At the DFT-r2SCAN level, Zr4CuC2S (P-6m2, hexagonal) shows an enthalpy of formation of -1.0 eV/atom.
At the DFT-HSE06 level, YAM (yttrium aluminum monoclinic) shows a calculated bandgap energy of 6.1 eV.
At the DFT-r2SCAN level, SrRh2P2 (I4/mmm, tetragonal) shows an intensity reflection coefficient at 450 nm of 36 %, an intensity reflection coefficient at 550 nm of 37 %, an intensity reflection coefficient at 633 nm of 44 % and an intensity reflection coefficient at 650 nm of 43 %.
According to DFT-r2SCAN, BaPd2Si2 (C2/m) has a volume-normalised absorption cross-section of a small spherical particle in water over 400–700 nm of 22 μm²/μm³ and a volume-normalised absorption cross-section of a small spherical particle in water over 700–1350 nm of 8.1 μm²/μm³.
At the DFT-r2SCAN level, CrAl3 (I4/mmm, tetragonal) shows an interband part of Im ε(ω) at a photon energy of 0.5 eV of 24, an interband part of Im ε(ω) at a photon energy of 0.75 eV of 29, an interband part of Im ε(ω) at a photon energy of 1 eV of 32, an interband part of Im ε(ω) at a photon energy of 1.25 eV of 33, an interband part of Im ε(ω) at a photon energy of 1.5 eV of 26 and an interband part of Im ε(ω) at a photon energy of 2 eV of 28.
At the DFT-r2SCAN level, PdRuF6 (P-31c) shows an average net Bader charge per Pd atom of 1.37 e, an average net Bader charge per Ru atom of 2.24 e and an average net Bader charge per F atom of -0.60 e.
According to r2SCAN+rVV10 shifted to the HSE06 gap, CsNa2Sb (Pmmn, orthorhombic) has a refractive index n (λ → ∞) of 2.60, an electronic dielectric constant of 6.74, a RI at 589 nm of 3.22, a Δn(λ → ∞) of 0.126, a birefringence at 589 nm of 0.395 and a direct absorption onset at α = 1 μm⁻¹ of 1.27 eV.
At the DFT-r2SCAN level, the 99Ru Mössbauer spectrum of Ba2ScRuO6 (Fm-3m) shows a Ru Mössbauer isomer shift with respect to ruthenium metal of 0.04 mm/s, a quadrupole coupling eQV_zz at the Ru site of 0.00 mm/s, a principal EFG component Vzz at the Ru site of -0.025 ×10²¹ V/m² and a ηQ(Ru) of 0.00.
According to DFT-r2SCAN, BaLaAg2 (P21/m, monoclinic) has a silver 4d occupation number per atom of 9.8 and a barycentre of the filled part of the Ag 4d band referenced to the Fermi energy of -5.08 eV.
According to DFT-r2SCAN, Ta2NiB2 (P4/mbm, tetragonal) has a D(EF) with spin-orbit interaction of 0.47 per eV per atom and a cohesive energy Ec including the spin-orbit interaction of 7.07 eV/atom.
According to DFT-r2SCAN, Mo2Fe5AlB2 (P4/mbm, tetragonal) has a boron 2p occupation number per atom of 2.7 and a barycentre of the filled part of the B 2p band referenced to the Fermi energy of -4.53 eV.
At the DFT-r2SCAN level, LaAuIn2 (I4/mmm, tetragonal) shows a worst-axis ρ0λ of 24.0 ×10⁻¹⁶ Ω m².
At the DFT-r2SCAN level, CoPt3 (P-6m2, hexagonal) shows an intensity reflection coefficient at 450 nm of 64 %, an intensity reflection coefficient at 550 nm of 65 %, an intensity reflection coefficient at 633 nm of 70 % and an intensity reflection coefficient at 650 nm of 70 %.
According to DFT-r2SCAN, SrAgSF (P4/nmm, tetragonal) has a B/G of 2.04, a vl of 4.44 km s⁻¹, a transverse sound velocity of 2.42 km s⁻¹, a vm of 2.70 km s⁻¹, a Debye temp. of 302 K and a minimum lattice thermal conductivity of 0.73 W m-1 K-1.
According to DFT-r2SCAN, Rb2PdF5 (P4/mmm, tetragonal) has an elastic constant C11 of 37.5 GPa, an elastic constant C12 of 6.5 GPa, an elastic constant C13 of 11.7 GPa, an elastic constant C33 of 114 GPa, an elastic constant C44 of 9.3 GPa and an elastic constant C66 of 6.0 GPa.
At the DFT-r2SCAN level, Y2MgSnC (P4/mmm, tetragonal) shows an enthalpy of formation of -0.6 eV/atom.
According to DFT-r2SCAN, Mn6CN (R-3, rhombohedral) has a manganese 3d occupation number per atom of 5.6, a barycentre of the filled part of the Mn 3d band referenced to the Fermi energy of -3.07 eV, a carbon 2p occupation number per atom of 3.7, a barycentre of the filled part of the C 2p band referenced to the Fermi energy of -4.70 eV, a nitrogen 2p occupation number per atom of 4.4 and a barycentre of the filled part of the N 2p band referenced to the Fermi energy of -6.17 eV.
At the r2SCAN+U level, HoCrTeO6 (P-31c, trigonal) shows a principal EFG component Vzz at the O site of 9.74 ×10²¹ V/m², a ηQ(O) of 0.73, an O NQCC (absolute value) of 6.03 MHz and a highest pure quadrupole resonance frequency of oxygen of 1.67 MHz.
At the r2SCAN+rVV10 level, Rb2HfAs2S6 (P-3) shows a cell volume per atom of 27 A^3/atom.
According to DFT-r2SCAN, Sc3Ni2Ge4 (C2/m) has an enthalpy of formation of -0.8 eV/atom.
At the r2SCAN+U+rVV10 level, TlBiVCl6 (P-31c, trigonal) shows a hole effective mass in the ab plane of 21 m0 and an effective hole mass along the crystallographic c axis of 8.0 m0.
At the r2SCAN+U level, CsFePO4·6H2O (Imm2, orthorhombic) shows a phosphorus 3p occupation number per atom of 1.1, a normalized first moment of the occupied P 3p projected density of states about the VBM of -6.31 eV, an oxygen 2p occupation number per atom of 5.1 and a normalized first moment of the occupied O 2p projected density of states about the VBM of -5.07 eV.
At the r2SCAN+rVV10 level, Rb2TbYS4 (P2/m, monoclinic) shows a cell volume per atom of 27 A^3/atom.
According to r2SCAN+rVV10, La3ScS6 (R-3, rhombohedral) has a B/G of 3.46, a vl of 4.70 km s⁻¹, a transverse sound velocity of 2.15 km s⁻¹, a vm of 2.42 km s⁻¹, a Debye temp. of 239 K and a minimum lattice thermal conductivity of 0.55 W m-1 K-1.
At the DFT-r2SCAN level, Rb2LiCaCl5 (Cmc21, orthorhombic) shows a r2SCAN gap without SOC of 5.72 eV.
At the DFT-r2SCAN level, Sc3Rh4Ga (R-3m, rhombohedral) shows an ωp of 2.09 eV, a r.m.s. Fermi speed of 4.11 ×10⁵ m/s, a ρ0λ product of 49.1 ×10⁻¹⁶ Ω m², a lowest free-carrier plasma energy of 2.01 eV, a ħω_p (max) of 2.24 eV and a resistivity scaling figure of merit ρλ for the best axis of 45.1 ×10⁻¹⁶ Ω m².
At the DFT-HSE06 level, Cs2Ce2MgSe6 (C2/m, monoclinic) shows a calculated minimum vertical gap between the valence and conduction bands of 2.04 eV, a bandgap calculated with spin–orbit coupling (SOC) of 1.82 eV and a calculated smallest direct gap including spin–orbit coupling (SOC) of 1.84 eV.
According to DFT-r2SCAN, Hf5Ru6Al (Immm) has a NN Hf–Ru separation of 2.69 Å and a NN Ru–Al separation of 2.76 Å.
At the r2SCAN+rVV10 level, diindium triselenide (I41md, tetragonal) shows a band gap pressure coefficient of -13.6 meV/GPa, a calculated change in band gap per unit volumetric strain of 0.25 eV, a calculated direct band gap deformation potential ∂Eg,dir/∂ln V of 0.25 eV and a bulk modulus of 18.5 GPa. Experimentally, In2Se3 (beta' (monoclinic, layered), C2/m) has a bulk modulus of 41.7 GPa (powder, synchrotron XRD in diamond anvil cell).
According to DFT-r2SCAN, Y3ScZn (Cmcm) has an elastic constant C44 of 22.9 GPa, an elastic constant C55 of 35.0 GPa and an elastic constant C66 of 36.8 GPa.
According to r2SCAN+rVV10, Zr2SbSe2 (R-3m, rhombohedral) has a volume-normalised absorption cross-section of a small spherical particle in water over 400–700 nm of 14 μm²/μm³ and a volume-normalised absorption cross-section of a small spherical particle in water over 700–1350 nm of 7.9 μm²/μm³.
According to DFT-r2SCAN, YMg2Si2 (P4/mmm) has an average net Bader charge per Y atom of 1.64 e, an average net Bader charge per Mg atom of 1.43 e and an average net Bader charge per Si atom of -2.25 e.